We ran HSE06 on calcium silver tantalum oxide (Ca2AgTaO6) in P21/m and found that its theoretical smallest direct band-gap energy Eg,dir is 1.87 eV. We ran HSE06 on gallium molybdenum oxide (Ga3MoO6) in P-3m1 and found that its theoretical smallest direct band-gap energy Eg,dir is 1.85 eV. We ran r2SCAN+U+rVV10 on Cu2CoSbO5 in C2/m and found that its theoretical smallest direct band-gap energy Eg,dir is 0.57 eV. We ran HSE06 on BeSiAsP in Cc and found that its theoretical smallest direct band-gap energy Eg,dir is 1.71 eV. We ran HSE06 on Zn4Te3Se in Pmn21 and found that its theoretical smallest direct band-gap energy Eg,dir is 2.21 eV and its theoretical band gap with SOC is 1.95 eV. When bismuth niobium oxide (BiNbO4) in C2/c is calculated with HSE06, the theoretical smallest direct band-gap energy Eg,dir is 3.82 eV. Experiment gives BiNbO4 (P-1) a band gap of 3.36 eV (powder, diffuse reflectance). We ran HSE06 on Ca3CuO4 in Pmmm and found that its theoretical smallest direct band-gap energy Eg,dir is 3.61 eV. We ran HSE06 on chalcopyrite LiInSe2 and found that its theoretical smallest direct band-gap energy Eg,dir is 2.59 eV, its density is 4.41 g cm⁻³ and its energy above the lowest-energy combination of other phases is -83 meV per atom. Experimentally, LiInSe2 (orthorhombic, Pna21) has a band gap of 2.86 eV (direct) and a density of 4.47 g/cm³.